Simulation summary

[revPBE+D3] CsCl-type YIr: volume = 19.3 Å3/atom [experiment: volume = 19.65 Å³/atom (diffraction)]